DFT results

With WC, we obtain for W5Ag3 [C2/m, #12] a volume per atom of 16.2 Å^3/atom.

With Hartree-Fock, we obtain for Li2CuSbS4 [Pc] (+1% biaxial strain in the (001) plane) a median energy of optical transitions of 14.19 eV.

With DFT-PBEsol, we obtain for MgPb3S2SeTe [I4mm, #107] a theoretical band gap E_g of 0.41 eV.

Calculations on ScNi [Pm-3m, #221] with DFT-r2SCAN yield a c44 of 50.29 GPa, a Poisson's ratio (Voigt–Reuss–Hill average) of 0.317, a polycrystalline longitudinal elastic wave velocity v_l of 5.749 km/s, a polycrystalline transverse sound velocity of 2.977 km/s and a Debye characteristic temperature from elastic data of 396.7 K.

With MACE-MPA-0 (machine-learned potential), we obtain for Ta2IrCo3Ni2 [Cmmm, #65] an E_f of -0.36 eV atom⁻¹.

With DFT (LDA), we obtain for ZnCoS2 [P-4m2, #115] a net magnetic moment μ of 0.00 μ_B/atom.

With MACE-MPA-0 (machine-learned potential), we obtain for ScRe5 [C2/m] a lowest zone-centre optic mode frequency (negative when imaginary) of 44.61 cm⁻¹.

Calculations on HgBr [I4/mmm, #139] with HSE06+D3 yield a theoretical band gap E_g of 3.11 eV.

With DFT-PBEsol, we obtain for Y4Zn2Al [R-3m, #166] (lattice fixed to that of Ca4Zn2Al) a density of electronic states g(E) within roughly 0.2 eV on either side of the Fermi level of 1.236 states/eV per atom.

With HSE06@PBE, we obtain for HgMgTe2 [R3m, #160] a theoretical minimum direct band gap of 0.948 eV.

With rVV10, we obtain for FeOCl [P2/c] a net magnetic moment μ of 0.00 μ_B/atom.

Calculations on Pb2SSe [R3m, #160] with HISS+SOC yield a theoretical band gap E_g of 0.89 eV. In the lab, PbS0.5Se0.5 (alloy, Fm-3m) shows a band gap of 0.33 eV (300 K).

Calculations on Zr4N5 [C2/m, #12] with MACE-MPA-0 (machine-learned potential) yield a lowest zone-centre optic mode frequency (negative when imaginary) of 105.3 cm⁻¹.

With SevenNet-0+D3(BJ) (machine-learned potential), we obtain for Ti2PdS6 [P-1, #2] (remark: without LO-TO splitting) a highest optical phonon frequency at Γ of 522 cm⁻¹.

With DFT-PBEsol, we obtain for HgIn4Sb4Te [R3m, #160] (lattice fixed to that of HgIn4As4Te) (remark: doubtful: the gap is so narrow that the bands may be inverted) a hole effective mass (harmonic mean over directions) of 0.058 m_e.

With DFT-r2SCAN, we obtain for Co5Ni7 [C2/m] (remark: doubtful: it includes the strain energy of another functional's geometry) an E_f of -0.01 eV atom⁻¹.